Calculated properties

At the r2SCAN meta-GGA level, tetragonal PbSi2 (I-4m2) (remark: doubtful: the gap is so narrow that the bands may be crossed or inverted) shows a theoretical minimum direct band gap of 0.071 eV.

At the PBE+U level, tetragonal Pb2ZrTiO6 (P4mm) shows a theoretical minimum direct band gap of 2.879 eV.

According to HSE06@PBE, a 2D sheet of Bi2Se2Te (-2% biaxial strain in its plane) has a theoretical minimum direct band gap of 1.810 eV.

According to HSE06@PBE, β-BeO (-1% biaxial strain in the (001) plane) has a theoretical minimum direct band gap of 9.213 eV. Measurements on unstrained BeO (wurtzite, P63mc) find a band gap of 10.6 eV.

According to GW (G₀W₀@PBE), tetragonal Rb2ClBr (P4/mmm) (+3% biaxial strain in the (001) plane, other dimensions held) has a theoretical minimum direct band gap of 6.436 eV.

At the DFT-LDA level, Sn3GeO4 (Cm) shows a theoretical minimum direct band gap of 1.624 eV.

At the DFT-LDA level, orthorhombic SnGeSe2 (Pmn2_1) (+1.6% biaxial strain in the (010) plane) shows a theoretical minimum direct band gap of 0.856 eV.

According to HSE06 hybrid DFT, wurtzite InP (P63mc) has a theoretical minimum direct band gap of 1.304 eV. Experimentally, InP (P63mc) has a band gap of 1.42 eV (nanostructure, 300 K, photoluminescence).

According to PBE0, tetragonal ScHF2 (P4/mmm) has a theoretical minimum direct band gap of 5.527 eV.

According to GGA-PBE, cubic InF3 (Pm-3m) (on the lattice of ScF3) has a theoretical minimum direct band gap of 5.100 eV. When unstrained InF3 (R-3c) is measured, the band gap is 8.2 eV.

At the r2SCAN meta-GGA level, cubic LiI (Fm-3m) (at 2 GPa) shows a theoretical minimum direct band gap of 5.489 eV. In the lab, LiI (Fm-3m) at ambient pressure shows an optical gap of 5.94 eV (lowest exciton peak).

At the GGA-PBEsol level, trigonal Mg2Cd4S3Se3 (P3m1) (at 8 GPa) shows a theoretical minimum direct band gap of 1.187 eV.